Task: estimate the DFT (PBEsol) result for CaNi4S6O2 (#166).
Answer: volume 18 Å³/atom

Task: estimate the DFT (PBEsol) result for Sc4GaN5 (#87).
Answer: formation energy -1.6 eV/atom

Q: What does DFT-LDA give for Cd2Zn3O5 (#8) (remark: doubtful: the gap is so narrow that the bands may be crossed or inverted)?
A: The computed smallest direct gap is 0.072 eV.
Experiment gives Cd0.4Zn0.6O (alloy, wurtzite, P63mc) an optical gap of 2.95 eV (direct, electrodeposited polycrystalline film, optical transmission).

Q: What does HSE06 hybrid DFT give for Al3GaC2O2 (#42)?
A: The volume is 11 Å³/atom.

Task: estimate the r2SCAN meta-GGA result for Ag2ZnSnS4 (#82) (pressure: 4 GPa).
Answer: lowest optical phonon at the zone centre (negative if imaginary) 11.89 cm⁻¹

Q: What does PET-OMat-S (machine-learned potential) give for CdPt5As (#123) (lattice fixed to that of CdPt5P) (remark: without LO-TO splitting)?
A: The highest zone-center phonon frequency is 245 cm-1.

Q: What does PET-OMAD-S (machine-learned potential) give for In3Ga2As4Bi (#160)?
A: The lowest optical phonon at the zone centre (negative if imaginary) is 21.83 cm⁻¹.

Q: What does DFT (PBEsol) give for AgMgSn (#107)?
A: The computed band gap is 0.0 eV.

Q: What does PBEsol+DMFT give for Fe2Si (#164) (+1% (0001) biaxial strain, out-of-plane dimension fixed)?
A: The computed band gap is 0.0 eV.

Task: estimate the HSE06 hybrid DFT result for Sr2La2O2Te3 (#12).
Answer: bulk modulus 37 GPa

Q: What does r2SCAN meta-GGA give for Hf4PtRh (#123)?
A: The density is 14.80 g/cm³, the mean distance to the nearest neighbour is 2.845 Å, the lattice constant a is 3.279 Å, the lattice constant c is 10.56 Å and the mean distance from the Rh site to its 8 nearest neighbours is 2.832 Å.

Task: estimate the HSE06 hybrid DFT result for Mn2IrSn (#216) (remark: not the ground state).
Answer: net magnetic moment 2.3 μB/atom
When Mn2IrSn (inverse tetragonal Heusler, I-4m2) is measured, the saturation moment per atom is 0.375 μB (1.8 K, SQUID magnetometry).

Q: What does r2SCAN meta-GGA give for Ag2Sb2SeS5 (#8)?
A: The mean distance from Se to its nearest neighbour is 2.237 Å and the mean distance from S to its nearest neighbour is 2.311 Å.

Task: estimate the DFT (PBEsol) result for CsHS (#11).
Answer: volume 29 Å³/atom

Task: estimate the DFT (PBEsol) result for Ga3Al3B2P8 (R3m).
Answer: lowest optical phonon at the zone centre (negative if imaginary) 45.53 cm⁻¹

Q: What does r2SCAN meta-GGA give for HfMoGe (Pnma) (+4.5% biaxial strain in the (100) plane)?
A: The lattice constant a is 6.738 Å, the lattice constant b is 3.689 Å, the lattice constant c is 8.690 Å, the density is 10.67 g/cm³, the mean distance to the nearest neighbour is 2.678 Å and the shortest distance from Mo to its first shell of neighbours is 2.634 Å.